DFT results

| compound | space group | system | measured | functional | remark | calculated smallest direct gap [eV] |
|---|---|---|---|---|---|---|
| Na₂KSb | - | (110)-cut slab, thickness ≈ 8 Å | - | DFT-r2SCAN | - | 0.618 |
| CsRbZn2P2 | P-3m1 | (11-20) surface, 10.2 Å film | - | DFT-HSE06 | - | 1.836 |
| tantalum dioxide (TaO₂) | #14 | (001) face, 10.1 Å thick layer | TaO2 (P42/mnm): band gap = 0.3 eV (film, spectroscopic ellipsometry) | SG4 | - | 0.593 |
| Ba₄AsBr₅ (100) surface | #71 | 4.9 Å thick layer | - | r²SCAN+rVV10 | - | 2.042 |
| RhNaRb₂F₆ (110) surface | #225 | 12.0 Å thick layer | - | DFT-r2SCAN | - | 2.017 |
| InGa2BAs4 | R3m | (11-20) surface, 3.9 Å film | - | HSE03 | - | 2.152 |
| half-Heusler IrZrAs | - | - | - | DFT-r2SCAN | - | 0.661 |
| CaSr₂I₆ | #12 | freestanding sheet, 2-layer-thick film | - | HISS | - | 5.434 |
| ordered Cd₀.₈Hg₀.₂S₀.₈Se₀.₂ (010) surface | #44 | 8.3 Å thick layer | - | DFT-PBEsol | - | 1.156 |
| TiKS₂ (112̄0) surface | #160 | 7.1 Å thick layer | - | DFT (LDA) | doubtful: the gap is so narrow that the bands may be crossed or inverted | 0.176 |
| Al₂SrBa₂As₄ (010) surface | #12 | 4.2 Å thick layer | - | DFT-HSE06 | - | 1.853 |
| strontium metasilicate (SrSiO₃) | #33 | (010) face, 5.6 Å thick layer | - | DFT-HSE06 | - | 5.003 |
| lithium metatitanate (Li₂TiO₃) | #15 | (010) face, 8.6 Å thick layer | - | HSEsol | - | 3.701 |
| Ca₂SF₂ | - | (112̄0)-cut slab, thickness: approx. 10 Å, indexing: ordered cell, substitution: Sr for outermost Ca | - | DFT-HSE06 | - | 3.620 |
| PbLi₂Rb₂O₄ | #12 | - | - | HISS | - | 3.779 |
| strontium tungstate (SrWO₄) | #36 | - | - | DFT-r2SCAN | - | 3.056 |